Computed values

LiInF₄ (R3̄m) by DFT (LDA) (remark: doubtful: it includes the strain energy of another functional's geometry) → formation energy from the elements -2.74 eV/atom
Ge5Si2C (P3m1) by DFT-PBE (remark: doubtful) → density of states within about 0.2 eV of the Fermi energy 0.062 states/eV per atom
HfSi₃C₄ (R3m) by PET-OMAD-S+D3(BJ) (machine-learned potential) → lowest Γ-point phonon frequency excluding acoustic modes (imaginary reported as negative) 58.12 cm⁻¹
TaPtS₄ (P2/m) by r2SCAN+D3(BJ) → density of states within about 0.2 eV of the Fermi energy 0.530 states/eV per atom
wurtzite AlN (P63mc), +2.4% shear strain between [0001] and [1-100] by RPBE+D4 (remark: without LO-TO splitting) → highest Γ-point phonon frequency 735 cm⁻¹; vs experimental value: AlN (F-43m): highest zone-centre phonon = 646 cm⁻¹ (film, infrared spectroscopic ellipsometry)
NiAl₃ (R3̄m) by AM05 → atomic volume 14.1 Å3/atom
MnCoNi₂ (Pmmm) by DFT-PBE (remark: doubtful: it includes the strain energy of another functional's geometry) → formation energy from the elements 0.00 eV/atom
MnTe (P63/mmc), +3% biaxial strain in the (11-20) plane, other dimensions held by WC (remark: doubtful) → density of states within about 0.2 eV of the Fermi energy 0.240 states/eV per atom